AlIrHfMg in F4̄3m by DFT (PBEsol) -> static permittivity 35.2
TlSiS₃ in P3̄1m, +1% biaxial strain in the (0001) plane by r²SCAN+D3(BJ) -> strain normal to the (0001) plane -0.509 %
ZrCa₆Se₈ in Fm3̄m, -1.5% biaxial strain in the (001) plane by PET-MAD-S 1.6 (machine-learned potential) (remark: without LO-TO splitting) -> top optical phonon 276 cm⁻¹
hcp Mg, -3.6% uniaxial strain along [11-20] by DFT (PBEsol) -> density of states within about 0.2 eV of the Fermi level 0.398 states/eV per atom, mean Fermi velocity 9.445 10⁵ m/s, Drude plasma energy (mean over directions) 7.733 eV, resistivity times mean free path, ρλ (mean over directions) 9.460 10⁻¹⁶ Ω m², uniaxial stress, positive in tension -1.790 GPa
Cd₂GeSe₄ in I4̄2m, +1.6% biaxial strain in the (001) plane by DFT (r2SCAN) (remark: without LO-TO splitting) -> top optical phonon 282 cm⁻¹
InAgPdCo in Pmmm, +4.5% shear strain between [001] and [010] by v2-sregTM -> density of states within about 0.2 eV of the Fermi level 0.405 states/eV per atom, mean Fermi velocity 4.950 10⁵ m/s, spin polarisation near the Fermi level -14.16 %, largest spin moment on one atom 1.727 μB
InTe-II, +2.4% biaxial strain in the (111) plane by DFT (PBEsol) (remark: doubtful) -> energy relative to the unstrained cell 6.310 meV/atom
Al₄InAsSb₄ in R3m, -0.75% uniaxial strain along [11-20] by DFT (r2SCAN) -> lowest optical phonon at the zone centre (negative if imaginary) 31.95 cm⁻¹
AuLiO₂ in Cmcm by PET-OMat-S (machine-learned potential) -> volume 13.2 Å³ per atom
Pb₂SnSiO₈ in C2/m by hybrid DFT (HSE06) -> energy of formation -1.36 eV per atom
Si in Ia3̄, +0.5% biaxial strain in the (110) plane by DFT (r2SCAN) -> volume 18.5 Å³ per atom [experiment: unstrained Si (Ia-3): volume 18.26 Å³/atom (diffraction)]
IrCrTe in Cmcm, +3.6% shear strain between [010] and [001] by HSE06+D3(BJ) -> density of states within about 0.2 eV of the Fermi level 0.228 states/eV per atom, energy relative to the unstrained cell 4.371 meV/atom, shear stress 2.145 GPa